Benchmark for TlHg5Cl11 (C2/m)

Volume: calculated: r²SCAN+rVV10 26.68 Å³/atom; PBE 32.63 Å³/atom | experiment: 27.67 Å³/atom (diffraction)